Simulation summary

PBEsol predicts that TaWRu4Rh2 (P4/mmm) has a bulk modulus K of 315 GPa.
HISS gives La6SnSiC2 (Fm-3m) an electronic density of states near the Fermi level (within about 0.4 eV) of 0.390 states/eV per atom, a VRH shear modulus G of 49.16 GPa, a VRH-averaged elastic modulus E of 119.5 GPa, an elastic modulus C11 of 154.2 GPa, an elastic modulus C12 of 28.14 GPa and an elastic modulus C44 of 41.60 GPa.
PBEsol predicts that Li3PTeSe3 (Cm) (+1.5% biaxial strain in the (100) plane) (remark: without LO-TO splitting) has an ω_max(Γ) of 416 cm-1.
SG4 predicts that rhombohedral Na₂Li₂CaP₂ (R3̄m, rhombohedral) (remark: doubtful) has a one-third of the trace of the high-frequency dielectric tensor of 8.034 and a direction-averaged n(0) of 2.834.
MS-B86bl predicts that tetragonal Ti₇Mo (P4/mmm, tetragonal) has a calculated E_gap of 0.00 eV.
optPBE-vdW predicts that monoclinic Pt₃S₂SeOTe₂ (Cm, monoclinic) has an electronic density of states near the Fermi level (within about 0.4 eV) of 0.209 states/eV per atom and a mixing enthalpy with respect to Cm Pt₃S₂Se₂Te₂ and Cm Pt₃S₂O₂Te₂ of 12.73 meV atom⁻¹.
M11-L gives Cu2CrS4 (I-42m) an orientationally averaged effective hole mass (harmonic average) of 0.810 mₑ.
MACE-MPA-0 (machine-learned potential) predicts that rhombohedral LaBiScAlO₆ (R3, rhombohedral) has an elastic modulus C44 of 68.09 GPa, an isotropic Poisson ratio (VRH) of 0.280, a polycrystalline P-wave velocity of 5.930 km s⁻¹, a polycrystalline transverse sound velocity of 3.280 km s⁻¹ and a θ_D from elastic constants of 469.2 K.
PBEsol predicts that tetragonal ZrTa₂Ga₄ (I4/mmm, tetragonal) has an electronic density of states near the Fermi level (within about 0.2 eV) of 0.246 states/eV per atom, a VRH shear modulus G of 91.06 GPa, a VRH-averaged elastic modulus E of 227.9 GPa, an elastic modulus C11 of 251.6 GPa, an elastic modulus C12 of 125.8 GPa and an elastic modulus C13 of 84.08 GPa.
r²SCAN predicts that cubic K₄Ba₄AsP₃ (P4̄3m, cubic) has a total (electronic + ionic) dielectric constant of 9.8.
PBEsol predicts that SnCo3Ge2 (P6/mmm) has a bulk modulus K of 171 GPa.
r²SCAN gives rocksaline MgMoN₂ (under +2.25% shear between [0001] and [112̄0]) a strain energy of 2.760 meV atom⁻¹ and a shearing stress of 4.072 GPa.
GFN1-xTB (tight binding) predicts that B3N2P (I-4m2) (at 3 GPa) has a wavenumber of the lowest-lying optical phonon at the Brillouin zone centre (negative if imaginary) of 328.5 cm-1.
optB88-vdW predicts that AgTaCu2 (P-6m2) (remark: doubtful: it includes the strain energy of another functional's geometry) has a ΔH_f of 0.18 eV/atom.
EAM (force field) predicts that tetragonal AuAg₃ (I4/mmm, tetragonal) (ε_biax = -3% in the (001) plane) has a wavenumber of the lowest-lying optical phonon at the Brillouin zone centre (negative if imaginary) of 95.12 cm-1.
r2SCAN+D3(BJ) gives rhombohedral SiSTe (R3̄m, rhombohedral) (ε_biax = -0.75% in the (0001) plane) a V/N of 22.3 Å³/atom.
PBEsol predicts that tetragonal Na₂Bi₂O₂SSe (P4mm, tetragonal) (-0.75% [001] uniaxial strain) has a one-third of the trace of the high-frequency dielectric tensor of 8.370 and a direction-averaged n(0) of 2.893.
PBEsol predicts that monoclinic TaNbWCu₃ (Pm, monoclinic) has a ΔH_f of 0.17 eV/atom.
HSE06 predicts that rhombohedral BaCuNiGa (R3m, rhombohedral) has a V/N of 22.4 Å³/atom.
PET-MAD-S 1.6 (machine-learned potential) predicts that monoclinic NaTl₂InBr₄ (P2/m, monoclinic) (remark: without LO-TO splitting) has an ω_max(Γ) of 125 cm-1.
LDA predicts that BaS3 (Aea2) (+1.2% uniaxial strain along [010]) has a V/N of 26.0 Å³/atom. Measurements on unstrained BaS3 (P21212) find a volume of 24.16 Å³/atom (diffraction).
rMS-RPBEl predicts that trigonal BaSrAlGa₃O₈ (P3, trigonal) has a conduction-band effective mass of 0.38 mₑ.
sX-LDA gives monoclinic seleninyl fluoride (P2₁/m, monoclinic) (at 3 GPa) a calculated direct band gap of 5.324 eV.
HSE06 predicts that orthorhombic K₂MgZnAu₂Se₄ (C222, orthorhombic) has a V/N of 27.7 Å³/atom.
HSE06 predicts that tetragonal Ti₂MnFeRu₄ (I4/mmm, tetragonal) has a magnetic moment per atom of 0.92 μB per atom.
r2SCAN+SOC gives tetragonal Pd₄Mg₃Al (I4/mmm, tetragonal) an electronic density of states near the Fermi level (within about 0.2 eV) of 0.389 states/eV per atom.
r²SCAN gives cubic TiNiCuAl (F4̄3m, cubic) ((001)-plane biaxial strain: +1%, cell clamped out of plane) a wavenumber of the lowest-lying optical phonon at the Brillouin zone centre (negative if imaginary) of 125.2 cm-1.
HISS predicts that monoclinic Ca₂ZrGeN₄ (P2/m, monoclinic) (at 4 GPa) has a calculated direct band gap of 2.421 eV.
r²SCAN gives ScAu2Sb (I4/mmm) a V/N of 19.9 Å³/atom.
PET-OMat-S (machine-learned potential) predicts that orthorhombic NaCaClBr₂ (Cmcm, orthorhombic) has a bulk modulus K of 19 GPa.
r2SCAN+D3(BJ) predicts that triclinic As₄Se₇ (P1̄, triclinic) has a wavenumber of the lowest-lying optical phonon at the Brillouin zone centre (negative if imaginary) of -69.26 cm-1.
HSE06 predicts that Ru2Cu2Zn3Cd (Fmmm) has an electronic density of states near the Fermi level (within about 0.2 eV) of 0.261 states/eV per atom.